Ca2Cu2AsSb (P-6m2) by r2SCAN meta-GGA (remark: doubtful: the average over energy may be far from the value at the Fermi level itself, and can even change the other way) -> mean density of states in a window of roughly ±0.4 eV centred on EF 0.216 states/eV per atom
Co3Pd (P4/mmm), neutral B interstitial, 32-atom cell by r2SCAN meta-GGA (remark: doubtful) -> total spin magnetic moment of the cell 47.26 μB
yttrium gallium tin germanide (Y2GaSnGe) (P2_1/m), Al substitutional on Ga, 1/6 substitution by r2SCAN+SOC (remark: doubtful: it includes the strain energy of another functional's geometry) -> substitution energy E_sub 0.40 eV
scandium aluminum germanide (ScAlGe) (C2/m), (100) face, 8.2 Å thick layer by r2SCAN meta-GGA -> average nearest-neighbor distance 2.644 Å, slab thickness d between the centres of the outermost atoms 6.643 Å, minimum interatomic distance 2.542 Å
Sc8Ni6InSn intermetallic (P2/m) by HSEsol+SOC -> mean atomic volume 16.8 Å³ per atom
In2Sb4Te9 (Cm), sheet, 1 layer by r2SCAN+D4 (remark: doubtful) -> electron affinity χ 4.58 eV
Sc5Si2Te2 (100) (Cmce), 14.2 Å thick layer by HSE06 hybrid DFT (remark: doubtful: it includes the strain energy of another functional's geometry) -> E_surf 0.42 J m-2
CoAl3 intermetallic (P-3m1), (10-10) face, 14.6 Å thick layer by DFT (PBEsol) -> net spin moment 0.10 μ_B/atom
titanium carbide (Ti2C) (I4_1/amd), Li substitutional on Ti, 1/16 substitution by PBEsol+DMFT -> maximum dynamically screened moment of a d shell in the paramagnetic state 0.131 μB, maximum instantaneous local moment of a d shell 1.567 μB
InSbSe3, Pb substitutional on In in a sheet, 1/4 substitution by DFT-LDA (remark: doubtful) -> work function 5.52 eV
Tl3BO3 (P6_3/m), Zn substitutional on B, 1/4 substitution by MACE-MPA-0 (machine-learned potential) -> substitution energy E_sub 3.81 eV
Ge2ZrF8 (C2/m), isolated sheet, 1 ML by HSE06 hybrid DFT -> valence band maximum below the vacuum level 7.78 eV
lead manganese bromide (PbMn2Br6) (C2/m), isolated sheet, number of layers: 2 by HSE06+D3(BJ) -> conduction-band effective mass 2.27 m0
cinnabar-type HgSe (P3_221) by HSE06+D3(BJ) -> calculated largest gap near EF 1.544 eV, calculated electronic gap between occupied and empty levels 1.544 eV [expt.: HgSe (F-43m): band gap = 0.0 eV (zero-gap material)]
yttrium copper oxide (Y2Cu2O5) (C2/m) by MACE-MPA-0 (machine-learned potential) -> ΔHf -2.31 eV/atom [expt.: Y2Cu2O5 (Pna21): formation enthalpy = -2210 kJ/mol (powder, 298.15 K)]
Ba2Au5Ge3 (P-4m2) by r2SCAN+SOC -> mean density of states in a window of roughly ±0.4 eV centred on EF 0.327 states/eV per atom
Na2TaNbSe3Te (Cm) by DFT (PBEsol) -> ΔHf -0.89 eV/atom
Pt5Se8Te2 (P-3m1), neutral antisite Se on the Pt sublattice (site 1 of 3), 45-atom simulation cell by HSE06+D3(BJ) -> mean density of states in a window of roughly ±0.4 eV centred on EF 0.193 states/eV per atom
magnesium tin oxide (MgSn2O3) (Pmmn), neutral O vacancy (2-fold site), 24-atom simulation cell by rVV10 (remark: doubtful: the moment doesn't fit the electron count, so bands are partly filled on this k-mesh) -> total spin magnetic moment of the cell 0.553 μB, largest on-site spin moment 0.013 μB
Ti3Ta2NbRu6 (P-3m1) by SOGGA11 -> mean density of states in a window of roughly ±0.4 eV centred on EF 1.101 states/eV per atom
TiFeCuAl intermetallic (F-43m), (110) face, 4.1 Å thick layer by DFT (PBEsol) -> work function 4.22 eV
MgAuF5 (P-1), neutral F vacancy (site 1 of 3), 28-atom cell, from the pure elements by DFT (PBEsol) -> energy of formation 3.31 eV
tin germanide (Sn5Ge7) (Cm), Tl substitutional on Sn (site 2 of 5), 1/10 substitution by r2SCAN meta-GGA -> mean density of states in a window of roughly ±0.4 eV centred on EF 0.146 states/eV per atom
hafnium tantalum carbide (HfTa2C2) (Immm), (010) face, 8.6 Å thick layer by r2SCAN+D3(BJ)+SOC -> E_surf 2.66 J m-2
Y3Pd2 (R-3), Zr substituting for Y (10-fold site), 1 in 18 by r2SCAN meta-GGA -> mean density of states in a window of roughly ±0.4 eV centred on EF 0.960 states/eV per atom
zirconium titanium telluride (ZrTi3Te8), Bi substitutional on Te (next to 3 Ti) in a sheet, 1/24 substitution by DFT (PBEsol) (remark: doubtful) -> work function 4.89 eV
Zr2AlC (R-3m), (11-20) surface, 8.2 Å film by r2SCAN+SOC -> work function 3.01 eV
KBrF4 (I4/mcm), neutral F interstitial, 24-atom cell by SCAN0 -> calculated largest gap near EF 4.032 eV, calculated electronic gap between occupied and empty levels 2.013 eV, total spin magnetic moment of the cell 1 μB, largest on-site spin moment 0.677 μB
titanium tungsten molybdenum sulfide (Ti2WMoS8) (Imm2), neutral antisite W on the Ti sublattice, 24-atom simulation cell by rVV10 (remark: doubtful: the average over energy may be far from the value at the Fermi level itself, and can even change the other way) -> mean density of states in a window of roughly ±0.4 eV centred on EF 0.347 states/eV per atom
Na2TiTeO6 (R3) by HSE06 hybrid DFT -> length of lattice vector a 5.213 Å, lattice constant c 15.85 Å
Ta2Co3Sn intermetallic, (10-10) slab, with a thickness of about 13 Å, orientation given in the ordered crystal's own axes by r2SCAN meta-GGA -> mean density of states in a window of roughly ±0.2 eV centred on EF 1.159 states/eV per atom
strontium lanthanum platinum phosphide (SrLaPt2P2) (P-3m1) by DFT (PBEsol) (remark: without LO-TO splitting) -> highest phonon wavenumber at q = 0 (without LO–TO splitting) 303 cm^-1